Simulation summary

## CoFePt2 (Pmmm)
PBEsol results
orbital moment m_orb of the most strongly magnetic element: 0.075 Bohr magnetons
Poisson's ratio (Voigt–Reuss–Hill average): 0.303
speed of sound (longitudinal, polycrystalline): 4.912 km s⁻¹
speed of sound (shear waves, polycrystal): 2.611 km s⁻¹
Debye temperature from elastic constants: 367.6 K

## Ni4Pt7 (P-1), +1% biaxial strain in the (010) plane
MEAM (force field) results
strain energy per atom: 2.407 meV/atom
average in-plane stress (tensile positive): 2.790 GPa

## Ni2Fe2Co2Pd (Pm), Pm order with 42% unlike pairs
EAM (force field) results
atomic volume: 12 Å³/atom

## Ca2Ga2O5 (Ima2), +2% biaxial strain in the (001) plane
r2SCAN results
lattice parameter a: 14.91 angstrom
unit-cell parameter b: 5.701 angstrom
c-axis lattice parameter: 5.293 angstrom
density ρ: 4.422 g cm⁻³
average nearest-neighbour interatomic distance: 1.996 angstrom
shortest Ca nearest-neighbour distance: 2.357 angstrom

## B4Co2Mn (Immm), spins up-up-down-down
rMS-RPBEl results
maximum local spin moment: 1.704 Bohr magnetons

## stannite Cu2HgSiTe4 (I-42m)
r2SCAN0 results
calculated minimum direct band gap: 1.623 eV

## O4PtTi (P2/m)
SevenNet-l3i5 (machine-learned potential) results
polycrystalline shear modulus in the Voigt-Reuss-Hill approximation: 91.95 GPa
VRH-averaged elastic modulus E: 243.9 GPa
Poisson's ratio (Voigt–Reuss–Hill average): 0.326
speed of sound (longitudinal, polycrystalline): 6.807 km s⁻¹
speed of sound (shear waves, polycrystal): 3.458 km s⁻¹
Debye temperature from elastic constants: 518.1 K

## C2OsU2 (I4/mmm), +1.2% biaxial strain in the (001) plane
PBEsol results
magnetization M: 0.0 μ_B/atom

## Si (C2/m), +1.2% biaxial strain in the (010) plane
evGW@r2SCAN results
calculated minimum direct band gap: 1.472 eV
expt.: unstrained Si (phase not stated): smallest direct gap 3.4 eV (4.2 K, at the Γ point)

## TiWCo5Pt (Pmm2)
PET-OMat-S (machine-learned potential) results
bulk elastic modulus: 214 GPa

## Mo2O8W (P-3m1), +3% biaxial strain in the (001) plane, other dimensions held
rev-vdW-DF2 results
DOS within ~0.4 eV of E_F: 0.318 states/eV per atom
average in-plane stress (tensile positive): 5.287 GPa

## Pt2SrZn3 (C2/m)
OFR2 results
remark: doubtful: it includes the strain energy of another functional's geometry
heat of formation: -0.6 eV atom⁻¹

## NiV5 (P6_3/mmc)
MACE-MPA-0 (machine-learned potential) results
polycrystalline shear modulus in the Voigt-Reuss-Hill approximation: 41.34 GPa
VRH-averaged elastic modulus E: 112.4 GPa
C11: 195.0 GPa
C12: 96.91 GPa
C13: 113.5 GPa
C33: 165.6 GPa

## As2Ru2SeTe (P-1)
PET-OMat-S (machine-learned potential) results
polycrystalline shear modulus in the Voigt-Reuss-Hill approximation: 76.86 GPa
VRH-averaged elastic modulus E: 191.2 GPa
Poisson's ratio (Voigt–Reuss–Hill average): 0.244
speed of sound (longitudinal, polycrystalline): 5.316 km s⁻¹
speed of sound (shear waves, polycrystal): 3.095 km s⁻¹
Debye temperature from elastic constants: 381.3 K

## Cs2PSbZn2 (P-6m2), P-6m2 order with 0% unlike pairs
r2SCAN results
atomic volume: 33 Å³/atom

## AsP2Sb3Sc6 (C2/m)
PBEsol results
atomic volume: 21 Å³/atom

## C4H5BrClN3 (P-1), at 1 GPa
HISS results
calculated band gap E_g: 3.7 eV

## α-Cr2Ti, -2.4% uniaxial strain along [111]
r2SCAN results
remark: doubtful: the k-mesh, or the interpolation on it, may be too coarse
DOS within ~0.2 eV of E_F: 0.493 states/eV per atom

## CrB-type BV, -3% uniaxial strain along [010]
mBEEF results
atomic volume: 9 Å³/atom
expt.: unstrained BV (Cmcm): volume 9.43 Å³/atom (diffraction)

## HfNaNbO6Pb (F-43m)
r2SCAN results
atomic volume: 13 Å³/atom

## B2V3 (P4/mbm)
r2SCAN results
DOS within ~0.2 eV of E_F: 0.344 states/eV per atom

## As3SeS2Cl3 (P1), P1 order with 33% unlike pairs
r2SCAN+D3(BJ) results
relative energy E_rel (reference: R3 ordering): 56.20 meV/atom

## La2O6ScY (P-6m2), -3% uniaxial strain along [0001]
PBEsol results
strain energy per atom: 17.66 meV/atom
uniaxial tensile stress (negative in compression): -9.686 GPa

## Co4Cu4Pd4Pt (I4/m)
PET-OMat-S (machine-learned potential) results
C44: 86.49 GPa
Poisson's ratio (Voigt–Reuss–Hill average): 0.342
speed of sound (longitudinal, polycrystalline): 4.739 km s⁻¹
speed of sound (shear waves, polycrystal): 2.324 km s⁻¹
Debye temperature from elastic constants: 329.4 K